Formula, Space group, Method, Cell volume per atom [Å^3/atom], experiment
O2SrTl2, "R-3m, No. 166", HSE06, 22, -
PdSb2Zr6, "P-62m, No. 189", PBE, 22, -
Rb2LiAlH6, P-3m1, r²SCAN+rVV10, 14, -
CaO4Pt3, "Pm-3n, No. 223", r2SCAN, 12, -
Li2Mg2HgCd5, P21/m, r2SCAN, 20, -
WReAl, P4/nmm, r2SCAN, 15, -
AcBIn2Ru2, "P4/mmm, No. 123", r2SCAN, 19, -
B6C3EuTh2, "R-3m, No. 166", r2SCAN, 12, -
Sr3Cu2O4Br2, I4/mmm, rev-vdW-DF2, 17, -
rock salt PZr, -, PBE, 18, volume = 18.30 Å³/atom (diffraction)
Bi2ClCsF6, "Amm2, No. 38", r²SCAN+rVV10, 18, -
Ba3Ga3NbSi2O14, P321, PBEsol, 14, -